DFT results

formula & space group & system & method & remark & result & experimental value \\
\hline
NaTlFe$_{2}$S$_{4}$ & Cm, #8 & - & r²SCAN & not the ground state; doubtful & mass density 4.616 g/cc; average nearest-neighbor distance ⟨d$_{NN}$⟩ 2.327 Å; lattice parameter a 11.87 Å; lattice constant b 5.065 Å; c-axis lattice parameter 6.535 Å; ∠(a, c) of the conventional cell 121.1 deg & - \\
Rh$_{6}$ZnAgGa$_{4}$ & I4/mmm, #139 & - & r²SCAN & - & calculated VBM–CBM gap 0.00 eV & - \\
Cs5AgO2Te & P4/mmm & - & MACE-MPA-0 (machine-learned potential) & - & incompressibility 19 GPa & - \\
Ag2In2Se3S & Pm & -1% uniaxial strain along [010] & PET-OMat-S (machine-learned potential) & - & lowest q = 0 optical phonon frequency ν$_{opt}$ (minus sign if imaginary) 20.50 cm^-1 & - \\
IrPtSi & F$\bar{4}$3m, #216 & - & GGA-PBEsol & without LO-TO splitting & top zone-centre optical mode 373 cm^-1 & - \\
Mg$_{6}$CuAl & Amm2, #38 & - & DFT-LDA & doubtful & mean density of states in a window of roughly ±0.2 eV centred on E$_{F}$ 0.303 states/eV per atom & - \\
BaSr$_{2}$Sc$_{3}$Sn$_{3}$H$_{3}$ & R32, #155 & - & rSCAN & - & mean density of states in a window of roughly ±0.4 eV centred on E$_{F}$ 0.395 states/eV per atom & - \\
1T-HfSe$_{2}$ & P$\bar{3}$m1, #164 & external pressure of 6 GPa & rev-vdW-DF2 & without LO-TO splitting & top zone-centre optical mode 232 cm^-1 & - \\
Y2ScInO & P4/mmm & - & HSE & - & lowest q = 0 optical phonon frequency ν$_{opt}$ (minus sign if imaginary) 106.9 cm^-1 & - \\
ScYPt$_{2}$ & P4/mmm, #123 & - & HSE & - & heat of formation -1.35 eV per atom & - \\
t-HfO$_{2}$ & - & - & vdW-DF-cx & - & mean atomic volume 11.0 Å3/atom & HfO2 (P21/c): volume = 11.53 Å³/atom (diffraction) \\
K2ThSnSeS3 & Pm & - & LAK & doubtful: it includes the strain energy of another functional's geometry & heat of formation -1.59 eV per atom & - \\
BaSrZn$_{2}$ & P4/mmm, #123 & - & r²SCAN & - & mean density of states in a window of roughly ±0.2 eV centred on E$_{F}$ 0.668 states/eV per atom; average Fermi velocity 4.957 10⁵ m/s; direction-averaged ω$_{p}$ 4.363 eV; basal-plane Drude plasma energy ħω_p 4.597 eV; intraband plasma frequency ω$_{p}$ (E ∥ c) 3.853 eV; ρ × λ (directional average) 16.11 10⁻¹⁶ Ω m² & - \\
Nb$_{2}$C & P$\bar{3}$m1, #164 & - & GGA-PBEsol & - & mean atomic volume 13.8 Å3/atom & - \\
CoNiCuSn$_{2}$ & P3m1, #156 & +2% (11$\bar{2}$0) biaxial strain, out-of-plane dimension fixed & GGA-PBEsol & - & lowest q = 0 optical phonon frequency ν$_{opt}$ (minus sign if imaginary) 96.75 cm^-1 & - \\
antiperovskite Sc$_{3}$AlC & Pm$\bar{3}$m, #221 & - & DFT-LDA & - & mean atomic volume 17.4 Å3/atom & - \\
Sr$_{2}$SeH$_{2}$ & P$\bar{3}$m1, #164 & - & BEEF-vdW & without LO-TO splitting & top zone-centre optical mode 858 cm^-1 & - \\
RuAl$_{7}$ & P2/m, #10 & - & SCAN & - & mean density of states in a window of roughly ±0.2 eV centred on E$_{F}$ 0.360 states/eV per atom & - \\
chalcopyrite CuInS$_{2}$ & I$\bar{4}$2d, #122 & under biaxial strain of -3% in the (001) plane & r²SCAN & - & lowest q = 0 optical phonon frequency ν$_{opt}$ (minus sign if imaginary) 70.97 cm^-1; orientation-averaged phonon thermal conductivity at room temperature 9.520 W/(m K); κ$_{ph}$(300 K) perpendicular to the c axis 8.958 W/(m K); c-axis lattice thermal conductivity at room temperature 10.64 W/(m K); average lattice thermal conductivity of the isotopically pure crystal at room temperature 9.562 W/(m K) & unstrained CuInS2 (chalcopyrite, I-42d): thermal conductivity = 0.037 W/(cm K) \\
V$_{2}$CN & P3m1, #156 & - & HSE & - & mean density of states in a window of roughly ±0.4 eV centred on E$_{F}$ 0.433 states/eV per atom & - \\
CdZnSSe & P3m1, #156 & under biaxial strain of -2.4% in the (0001) plane & PET-MAD-S 1.6 (machine-learned potential) & - & energy relative to the unstrained structure 9.260 meV per atom; mean in-plane stress σ$_{∥}$ (positive = tensile) -2.626 GPa & - \\
CoAuCu & P3m1, #156 & under biaxial strain of +3% in the (11$\bar{2}$0) plane & r²SCAN & without LO-TO splitting & top zone-centre optical mode 213 cm^-1 & - \\
CsIrSe$_{2}$ & R3m, #160 & - & r²SCAN & - & conduction-band effective mass 0.41 m_0 & - \\
Bi4As2Se3 & P-3m1 & - & optB86b-vdW & doubtful: it includes the strain energy of another functional's geometry & heat of formation -0.20 eV per atom & - \\